Simulation summary

Formula; Space group; Case; Method; Remark; Result; experiment
InPd₃Hf₂; No. 164; -; rev-vdW-DF2; -; electronic DOS in a window of about ±0.4 eV centered on the Fermi energy 0.616 states/eV per atom; -
IrV₂WO₈; No. 44; Sc dopant on a vanadium site (site 2 of 2), on 1 of 6 sublattice sites; HSE12s; -; "electronic DOS in a window of about ±0.4 eV centered on the Fermi energy 0.001 states/eV per atom; M_tot per cell 7 μ_B; maximum atom-resolved spin moment 1.613 μ_B"; -
Cd₃Zn₃NiMn; No. 38; -; PET-OMat-S (machine-learned potential); -; "GH 26.28 GPa; VRH-averaged elastic modulus E 66.59 GPa; maximum zone-centre phonon frequency ω_max of the modelled cell 201.6 cm⁻¹; formation energy referenced to the P4/mmm phases of MnNiZn₆ and MnNiCd₆ 69.24 meV atom⁻¹; Poisson's ratio (Voigt–Reuss–Hill average) 0.267; vL (polycrystal) 3.166 km/s"; -
SnGe₂Se₆; No. 15; -; PBEsol+D3(BJ); -; electron effective mass 0.31 m_e; -
(11-20)-oriented PdLiRbF₆ surface; No. 149; film thickness 7.9 Å; r2SCAN+D3(BJ)-ATM; -; E_surf 0.98 J/m^2; -
MoTi₂C₂Si; No. 186; neutral C vacancy (next to 6 Ti), 48-atom simulation cell; PBEsol; -; electronic DOS in a window of about ±0.4 eV centered on the Fermi energy 0.377 states/eV per atom; -
ZnRh₃W₂; No. 123; -; r2SCAN; -; "a 2.784 angstrom; c lattice constant 11.00 angstrom"; -
ordered In₀.₂₅Ga₀.₇₅N; No. 156; -; DD-RSH-CAM; -; "theoretical largest Eg near the Fermi energy 2.041 eV; theoretical energy gap between occupied and unoccupied states 2.041 eV"; In0.25Ga0.75N (alloy, P63mc): band gap = 2.55 eV (film, 105 nm, 295 K, optical transmission)
Ni₃CoTi₈; No. 12; -; MACE-MPA-0 (machine-learned potential); -; "GH 49.87 GPa; VRH-averaged elastic modulus E 134.2 GPa; maximum zone-centre phonon frequency ω_max of the modelled cell 301.7 cm⁻¹; formation energy referenced to the I4/mmm phases of Ti₂Co and Ti₂Ni 6.033 meV atom⁻¹; Poisson's ratio (Voigt–Reuss–Hill average) 0.346; vL (polycrystal) 6.026 km/s"; -
MnTa₂; No. 139; -; MACE-MPA-0 (machine-learned potential); -; "GH 97.16 GPa; VRH-averaged elastic modulus E 259.7 GPa; elastic stiffness constant C11 414.9 GPa; elastic stiffness constant C12 228.7 GPa; elastic stiffness constant C13 178.0 GPa; elastic stiffness constant C33 389.8 GPa"; -
(100)-oriented NbYAsO surface; No. 129; film thickness 9.8 Å; HSE06; -; theoretical Eg 0.00 eV; -
Al₂Zn₂La; No. 139; -; HSE06; -; electronic DOS in a window of about ±0.4 eV centered on the Fermi energy 0.248 states/eV per atom; -
RuNiGaAl; Pmmm; neutral Ni-on-Al antisite, 32-atom cell; r2SCAN+rVV10; -; electronic DOS in a window of about ±0.4 eV centered on the Fermi energy 0.325 states/eV per atom; -
NbHf₂S₃Te₃; No. 156; Ta dopant on a Nb site, on 1 of 4 sublattice sites; r2SCAN+SOC; -; electronic DOS in a window of about ±0.4 eV centered on the Fermi energy 0.397 states/eV per atom; -
AgSn5; Fmmm; -; PBEsol; -; electronic DOS in a window of about ±0.4 eV centered on the Fermi energy 0.455 states/eV per atom; -
(110)-oriented CrKCs₂Br₆ surface; No. 225; film thickness 11.8 Å; HSE06; -; E_surf 0.16 J/m^2; -
Cr₅TiSi₂; No. 115; -; PBEsol; -; theoretical Eg 0.00 eV; -
Mg3Y3CuZn2; P-62m; -; r2SCAN+SOC; -; theoretical Eg 0.00 eV; -
Nb3Si2; P4/mbm; Au substituting for Si, 1 in 12; PBEsol; -; electronic DOS in a window of about ±0.4 eV centered on the Fermi energy 0.525 states/eV per atom; -
(010)-oriented Ti₃WO₈ surface; No. 71; film thickness 9.8 Å; HSE06; doubtful: it includes the strain energy of another functional's geometry; E_surf 0.77 J/m^2; -
MnAgO₂; No. 12; -; r2SCAN+rVV10; not the ground state; total magnetic moment per atom 1.00 μ_B/atom; -
GaCuAu₄; No. 65; -; AM05; -; electronic DOS in a window of about ±0.2 eV centered on the Fermi energy 0.296 states/eV per atom; -
YScCSe; R3m; (11-20) surface, 5.4 Å film; r2SCAN+rVV10; -; ionization potential 3.65 eV; -
Fe₃VZn₂O₈; No. 166; S dopant on an O site (next to 3 Fe and 1 Zn), on 1 of 16 sublattice sites; PBEsol; -; "electronic DOS in a window of about ±0.4 eV centered on the Fermi energy 0.550 states/eV per atom; spin polarization near EF -5.50 %; M_tot per cell 25.36 μ_B; maximum atom-resolved spin moment 3.614 μ_B"; -
CuIrRu; -; (101)-oriented film, ~10 Å thick; HISS; -; electronic DOS in a window of about ±0.2 eV centered on the Fermi energy 0.624 states/eV per atom; -
W₂Si₁₄GeC₁₅; No. 8; -; PBEsol; -; electronic DOS in a window of about ±0.4 eV centered on the Fermi energy 0.200 states/eV per atom; -
LaCuZnGa2; I-4m2; (100) surface, 6.4 Å film; r2SCAN+SOC; -; vacuum work function 3.74 eV; -
Ni₃PtCo₂; No. 38; -; PBEsol; without LO-TO splitting; highest Γ-point phonon frequency 285 cm⁻¹; -
Ag2SnTe3; Cc; -; LDA; doubtful: it includes the strain energy of another functional's geometry; ΔEf -0.01 eV per atom; -
(001)-oriented Bi₃ScS₆ surface; No. 11; film thickness 11.0 Å; optPBE-vdW; -; ionization potential 4.86 eV; -
In8N3As5; Pmm2; neutral In vacancy (site 2 of 5), 32-atom cell; vdW-DF-cx; doubtful: the moment doesn't fit the electron count, so bands are partly filled on this k-mesh; "M_tot per cell 1.837 μ_B; maximum atom-resolved spin moment 0.646 μ_B"; -
β-bismuth tantalate; -; Ce dopant on a Ta site (site 1 of 2), on 1 of 4 sublattice sites; MACE-MPA-0 (machine-learned potential); -; energy of substitution 0.56 eV; -